crystal & symmetry & system & experimental value & functional & remark & result \\
\hline
tetragonal BaMgGe (barium magnesium germanide) & P4/nmm & - & volume 28.42 Å³/atom (diffraction) & r²SCAN & - & volume 28.8 Å3/atom \\
NaRbKSb & F-43m & - & - & GGA-PBEsol & without LO-TO splitting & ω_max(Γ) 118 1/cm \\
hexagonal intermetallic SrPtZn & P6_3/mmc & - & - & GGA-PBEsol & - & volume 22.8 Å3/atom \\
Ti2InN & P63/mmc & - & - & HSE & doubtful: it includes the strain energy of another functional's geometry & ΔEf -1.16 eV atom⁻¹ \\
tetragonal ZrNiCuSi2 (zirconium nickel copper silicide) & I-4m2 & uniaxial [100] strain of +2.4% & - & SevenNet-l3i5 (machine-learned potential) & - & volume 14.3 Å3/atom \\
TaCrIr10 & C2/m & - & - & PBEsol+DMFT & - & largest long-lived d-shell local moment in the paramagnetic state 0.804 μ_B; largest instantaneous d-shell magnetic moment 2.203 μ_B; quasiparticle mass enhancement 1.200 \\
trigonal Th2NAsO & P3m1 & +1% equibiaxial strain in (0001) & - & r²SCAN+D3(BJ)-ATM & - & static dielectric constant 25.2 \\
cubic intermetallic Ba2CuIn & Fm-3m & - & - & SCAN+rVV10 & - & N(E) within ~0.2 eV of EF 0.866 states/eV per atom; Fermi-surface average of vF 3.996 10⁵ m/s \\
half-Heusler TiIrAs & F-43m & -0.5% equibiaxial strain in (001) & - & r²SCAN & - & energy difference ΔE with respect to the unstrained lattice 0.668 meV per atom; avg. in-plane stress (+ = tension) -1.150 GPa \\
cubic NaAu3ZrTe4 (sodium gold zirconium telluride) & P-43m & - & - & WC & - & calculated VBM–CBM gap 0.48 eV \\
rhombohedral Ga4Al3PAs6 & R3m & uniaxial [0001] strain of -1.5% & - & r²SCAN & - & lowest optical phonon frequency at Γ (imaginary shown as negative) 39.04 1/cm \\
monoclinic Zn3In3As2PTe3 & Cm & - & - & BLYP+D3 & doubtful: the gap is so narrow that the bands may be inverted & electron effective mass m* 0.03 m_e \\
Ba2TeH2 & P-3m1 & at 8 GPa & - & r²SCAN & without LO-TO splitting & ω_max(Γ) 875 1/cm \\
orthorhombic Cs2ZnI3Cl & Immm & - & - & HSE & - & calculated smallest valence-to-conduction band gap at the same k-point 2.932 eV \\
Zr4SSe7 & P3m1 & - & - & r²SCAN+D3(BJ) & without LO-TO splitting & ω_max(Γ) 316 1/cm \\
rhombohedral Lu6TeS12 & R-3 & same cell size and shape as Sc6TeS12 & - & r²SCAN & - & lowest optical phonon frequency at Γ (imaginary shown as negative) 64.95 1/cm \\